Simulation summary

rev-vdW-DF2 gives dimorphite (As4S3) (-1% biaxial strain parallel to (001)) an average electron effective mass of 0.79 m0.
r2SCAN predicts that rhombohedral Sc2TeS (R3m) (remark: doubtful: the k-mesh, or the interpolation on it, may be too coarse) has a density of states N(E) averaged over approximately EF ± 0.2 eV of 0.225 states/eV per atom and a ⟨vF⟩ of 2.816 10⁵ m/s.
PBEsol gives orthorhombic CdZnO2 (Pmmn) a crystal density of 7.633 g/cc, an avg. NN distance rNN of 2.156 Å, a length of lattice vector a of 3.125 Å, a unit cell dimension b of 4.564 Å, a lattice parameter c of 6.400 Å and a ⟨d⟩ from the Cd site to its 6 NNs of 2.330 Å.
r2SCAN gives monoclinic Ru2As3N (Pm) an optical reflectivity at a wavelength of 589 nm of 47.40 %, a refractive index at a wavelength of 589 nm of 4.776, an optical extinction coefficient at a wavelength of 589 nm of 1.720, a refractive index at a wavelength of 193 nm of 1.737 and an optical extinction coefficient at a wavelength of 193 nm of 2.729.
r2SCAN0 gives trigonal CaBSbO5 (P3121) a computed min. direct gap of 4.269 eV.
r2SCAN predicts that Ta2CrRu (Fm-3m) has a density of states N(E) averaged over approximately EF ± 0.2 eV of 0.250 states/eV per atom and a ⟨vF⟩ of 4.845 10⁵ m/s.
PBEsol gives tetragonal MgIn2Se4 (P-42m) an average electron effective mass of 0.13 m0.
In the lab, Y2Mo2O7 (Fd-3m) shows a volume of 12.17 Å³/atom (diffraction). PBEsol gives pyrochlore Y2Mo2O7 an atomic volume of 12.1 Å³ per atom.
r2SCAN predicts that tetragonal SrEu4Ag5 (P4/mmm) has a lowest ω_opt(Γ) (< 0 if imaginary) of 27.00 cm-1.
r2SCAN gives NaAu3ZrTe4 (P-42m) (-3.6% biaxial strain in the (100) plane) an atomic volume of 29.6 Å³ per atom.
r2SCAN gives orthorhombic Ga3AlAsBi3 (Pmm2) an atomic volume of 29.5 Å³ per atom.
r2SCAN+D3(BJ) gives 4H-SnS2 (P63mc) (P = 8 GPa) a median photon energy of the optical transitions of 5.694 eV.
PBEsol predicts that trigonal ZrTi2Pt3Si3 (P3m1) has an atomic volume of 17.3 Å³ per atom.
PBEsol gives Ce2AsCl2I (P4mm) a net magnetization of 0.30 μ_B/atom.
PET-OMat-S (machine-learned potential) gives μ-Nb6Co7 (R-3m) a ΔHf of -0.17 eV/atom.
HSE06 gives L12 AgCu3 (Pm-3m) (on the lattice of PdCu3) a compression modulus of 150 GPa.
Measurements on TeO2 (P41212) find an optical gap of 3.75 eV (α). DD-r2SCANH predicts that α-TeO2 has a computed energy band gap of 4.71 eV.
r2SCAN predicts that cubic TiBi (P213) has a compression modulus of 95 GPa.
HSE06 predicts that trigonal SrAg2SeTe (P3m1) (-1.5% biaxial strain parallel to (10-10)) has a computed min. direct gap of 1.199 eV, a strain energy of 2.991 meV per atom and an average in-plane stress (tensile positive) of -1.176 GPa.
PBEsol predicts that monoclinic LaV2O6 (C2/m) (-1.5% biaxial strain parallel to (010)) has an atomic volume of 14.7 Å³ per atom.
In the lab, Mg3BN3 (P63/mmc) shows a volume of 12.46 Å³/atom (diffraction). r2SCAN gives Mg3BN3 (P4/mmm) an atomic volume of 10.6 Å³ per atom.
r2SCAN predicts that Rb2BaIrO4 (I-4m2) (on the lattice of K2BaIrO4) has a net magnetization of 0.00 μ_B/atom.
PBEsol gives K2CaCl4 (I4/mmm) an atomic volume of 31.0 Å³ per atom.
GLLB-SC predicts that Cs2AgBiCl6 double perovskite (Fm-3m) (-2.25% biaxial strain in the (001) plane, other dimensions held) has an average electron effective mass of 0.37 m0.